Calculated properties

Compound, Symmetry, System, Method, Remark, Result, lab value
Ta2Al3Si, "Fmmm, no. 69", -, r2SCAN, without LO-TO splitting, highest optical phonon frequency at Γ 426 1/cm, -
Zr2RhHg, P4/mmm, -, LDA, -, volume per atom 18.3 Å^3/atom, -
cesium strontium fluoride, "R-3c, no. 167", -, PBEsol, -, calculated energy band gap 6.43 eV, -
monoclinic calcium carbide-III, -, -, PBEsol, without LO-TO splitting, highest optical phonon frequency at Γ 1886 1/cm, CaC2 (I4/mmm): highest zone-centre phonon = 1860 cm⁻¹ (powder)
zinc-blende beryllium sulfide, -, uniaxial strain ε = +1% along [001], M06-SX, -, "calculated minimum vertical band gap 7.157 eV; elastic strain energy 0.545 meV per atom; σ (uniaxial, tension positive) 1.367 GPa", -
YScAlN3, "P3m1, no. 156", uniaxial strain ε = -1.6% along [1-100], HSE06, -, calculated energy band gap 1.32 eV, -
TaAu5, "C2/m, no. 12", "(001) biaxial strain, ε = -1.5%", CHGNet 0.3.0 (machine-learned potential), doubtful: it relaxed to a cell whose proportions differ from the given one's by over 8%, elastic strain energy 2.155 meV per atom; mean biaxial stress (tension positive) -1.258 GPa, -
Tl3Ga3SSe5, "Cm, no. 8", -, BEEF-vdW, doubtful: it includes the strain energy of another functional's geometry, formation energy from the elements -0.34 eV/atom, -